DFT results

[PBE+D3(BJ)] 2H-WSe2, vanadium replacing W, 1-in-8 replacement: cell parameter a = 3.284 Å, lattice constant c = 12.65 Å, average of the 6 shortest interatomic distances from the doping site = 2.486 Å, ΔV/V (per-atom volumes) = -0.674 %
[PBE+D3(BJ)] Sc2SeTe2 (space group R-3m): cell parameter a = 3.930 Å, lattice constant c = 29.05 Å, theoretical density = 5.437 g cm⁻³, mean nearest-neighbor separation = 2.816 Å, average interlayer distance d = 9.684 Å
[PBEsol] YRbOS (space group Pmm2, #25), point defect Te(S), 1-in-8 replacement: cell parameter a = 3.739 Å, b = 4.410 Å, lattice constant c = 6.854 Å, average of the 2 shortest interatomic distances from the doping site = 2.914 Å, ΔV/V (per-atom volumes) = 2.203 %
[PBE+D3(BJ)] ordered Sb2Se1.5Te1.5 (space group Pm, #6): cell parameter a = 7.173 Å, b = 4.147 Å, lattice constant c = 9.953 Å, theoretical density = 6.389 g cm⁻³, mean nearest-neighbor separation = 2.922 Å, lattice parameter β (conventional cell) = 103.7 °
[PBE] Na3Cl2I (space group P-3m1, #164): cell parameter a = 4.227 Å, lattice constant c = 10.35 Å, theoretical density = 2.767 g cm⁻³, mean nearest-neighbor separation = 2.950 Å, shortest interatomic contact = 2.906 Å
[r2SCAN] Al4TaTi (space group Amm2, #38), point defect Zr(Ti), 16.7% Zr doping: cell parameter a = 3.992 Å, b = 3.920 Å, lattice constant c = 12.24 Å, average of the 12 shortest interatomic distances from the doping site = 2.871 Å, ΔV/V (per-atom volumes) = 1.208 %
[r2SCAN] Ta2O5 (space group Cm, #8): cell parameter a = 12.65 Å, b = 6.989 Å, lattice constant c = 7.148 Å, theoretical density = 8.202 g cm⁻³, mean nearest-neighbor separation = 1.934 Å, lattice parameter β (conventional cell) = 121.8 ° [experiment: Ta2O5 (phase not stated): density 8.2 g/cm³ (printed as specific gravity)]
[r2SCAN] NiCoB (space group Ima2, #46), point defect Mn(Co), 25% Mn doping: cell parameter a = 4.228 Å, b = 5.013 Å, lattice constant c = 4.981 Å, average of the 15 shortest interatomic distances from the doping site = 2.494 Å, ΔV/V (per-atom volumes) = 2.499 %
[PBE+D3(BJ)] WSSe (space group R3m, #160): cell parameter a = 3.218 Å, lattice constant c = 18.53 Å, theoretical density = 8.840 g cm⁻³, mean nearest-neighbor separation = 2.451 Å, average interlayer distance d = 6.178 Å
[PBE+D3(BJ)] CdZnP2S6 (space group C2): cell parameter a = 6.057 Å, b = 10.49 Å, lattice constant c = 6.723 Å
[PBEsol] Fe2Mn (space group P-3m1, #164): cell parameter a = 3.942 Å, lattice constant c = 2.382 Å, theoretical density = 8.633 g cm⁻³, mean nearest-neighbor separation = 2.382 Å, shortest interatomic contact = 2.382 Å
[rev-vdW-DF2] CdSiCl6 (space group R3): cell parameter a = 6.306 Å, lattice constant c = 16.99 Å, theoretical density = 3.007 g cm⁻³, mean nearest-neighbor separation = 2.292 Å, average interlayer distance d = 5.664 Å
[r²SCAN+D3(BJ)] BiSbSe2Te (space group R3m, #160): cell parameter a = 4.174 Å, lattice constant c = 29.61 Å [experiment: a = 4.16, c = 29.41 Å (powder XRD of crushed crystals)]
[PBE] HfSrLi2Ge2 (space group P-62m, #189), point defect As(Ge) (next to 6 Li), 1-in-12 replacement: cell parameter a = 6.932 Å, lattice constant c = 8.855 Å, average of the 6 shortest interatomic distances from the doping site = 2.641 Å, ΔV/V (per-atom volumes) = 0.062 %
[PBEsol] TiSeTe, isolated sheet: cell parameter a = 3.543 Å, mean nearest-neighbor separation = 2.613 Å, thickness excluding van der Waals radii = 3.382 Å, avg. distance from Ti to its 6 NNs = 2.660 Å
[PBE+D3(BJ)] SbSI (space group Pnma): cell parameter a = 8.434 Å, b = 4.056 Å, lattice constant c = 10.11 Å [experiment: a = 8.52, b = 4.1, c = 10.13 Å (diffraction, on the paper's own axes)]
[PBE] ordered Sn0.5Si0.5O2 (space group C222_1, #20), point defect F(O) (site 1 of 2), 1-in-16 replacement: cell parameter a = 7.449 Å, b = 7.606 Å, lattice constant c = 7.837 Å, average distance from the dopant site to its nearest neighbor = 1.627 Å, ΔV/V (per-atom volumes) = 5.530 %
[r2SCAN] post-perovskite IrCaO3, point defect N(O) (5-fold site), 1-in-18 replacement: cell parameter a = 3.166 Å, b = 9.817 Å, lattice constant c = 7.294 Å, average of the 2 shortest interatomic distances from the doping site = 1.907 Å, ΔV/V (per-atom volumes) = 0.199 %
[PBE+D3(BJ)] ordered WS1.5Se0.5 (space group P3m1, #156), point defect Cl(S) (site 5 of 6), 5.56% Cl doping: cell parameter a = 3.178 Å, lattice constant c = 24.64 Å, average of the 3 shortest interatomic distances from the doping site = 2.501 Å, ΔV/V (per-atom volumes) = -0.116 %
[PBEsol] Zr2Ba3O7 (space group I4/mmm, #139), point defect Cl(O) (site 2 of 3), 7.14% Cl doping: cell parameter a = 4.188 Å, lattice constant c = 22.36 Å, average of the 2 shortest interatomic distances from the doping site = 2.520 Å, ΔV/V (per-atom volumes) = 3.635 %
[PBEsol] GaAl7 (space group Cmmm), Sn substituting for Ga, 1 in 4: cell parameter a = 8.268 Å, b = 11.33 Å, lattice constant c = 2.833 Å, average of the 12 shortest interatomic distances from the doping site = 2.949 Å, ΔV/V (per-atom volumes) = 1.899 %
[PBE+D3(BJ)] ordered In0.5Ga0.5S0.25Se0.75 (space group P3m1, #156), point defect Co(In) (next to 1 Ga and 3 Se), 1-in-8 replacement: cell parameter a = 3.857 Å, lattice constant c = 15.79 Å, average of the 4 shortest interatomic distances from the doping site = 2.342 Å, ΔV/V (per-atom volumes) = -2.444 %
[r²SCAN+D3(BJ)] Sn2S3Se (space group Cm), Cl substituting for S (site 5 of 6), 8.33% Cl: cell parameter a = 25.01 Å, b = 3.736 Å, lattice constant c = 6.403 Å, average of the 3 shortest interatomic distances from the doping site = 2.751 Å, ΔV/V (per-atom volumes) = 1.195 %
[PBE] Ga2CoO4 (space group Fd-3m, #227): cell parameter a = 8.448 Å [experiment: a = 8.326 Å (spinel, single crystal)]
[PBEsol] Ga3Al4P7 (space group R3m): cell parameter a = 3.861 Å, lattice constant c = 66.12 Å
[r2SCAN] Pt3Sc2Si2 (space group Pbam, #55): cell parameter a = 6.378 Å, b = 8.687 Å, lattice constant c = 4.050 Å, theoretical density = 10.82 g cm⁻³, mean nearest-neighbor separation = 2.528 Å, shortest interatomic contact = 2.401 Å [experiment: a = 6.349, b = 8.68, c = 4.032 Å (298 K, diffraction, on the paper's own axes)]
[PBEsol] InGa2P2As (space group Imm2): cell parameter a = 3.976 Å, b = 12.01 Å, lattice constant c = 5.667 Å, theoretical density = 4.802 g cm⁻³, mean nearest-neighbor separation = 2.403 Å, avg. distance from In to its 4 NNs = 2.566 Å
[PBEsol] InTi2N MAX phase, point defect Zn(In), 25% Zn doping: cell parameter a = 3.040 Å, lattice constant c = 13.69 Å, average of the 12 shortest interatomic distances from the doping site = 2.912 Å, ΔV/V (per-atom volumes) = -2.271 %
[PBE] Ba3N (space group P6_3/mcm, #193): cell parameter a = 7.710 Å, lattice constant c = 7.057 Å [experiment: a = 7.642, c = 7.05 Å (293 K)]
[PBE+D3(BJ)] WO2 (space group R3m, #160): cell parameter a = 2.831 Å, lattice constant c = 15.00 Å, theoretical density = 10.33 g cm⁻³, mean nearest-neighbor separation = 2.051 Å, average interlayer distance d = 5.001 Å [experiment: WO2 (monoclinic, P21/c): density 10.8 g/cm³ (298 K)]
[PBE] NaCrSe2 (space group R-3m), Ti substituting for Cr, 1 in 7: cell parameter a = 3.788 Å, lattice constant c = 20.53 Å, average of the 6 shortest interatomic distances from the doping site = 2.629 Å, ΔV/V (per-atom volumes) = 0.786 %
[PBEsol] ordered NbS0.5TeSe0.5, isolated sheet: cell parameter a = 3.430 Å, b = 6.024 Å, mean nearest-neighbor separation = 2.566 Å, thickness excluding van der Waals radii = 3.937 Å, avg. distance from Se to its 3 NNs = 2.582 Å, avg. distance from Te to its 3 NNs = 2.805 Å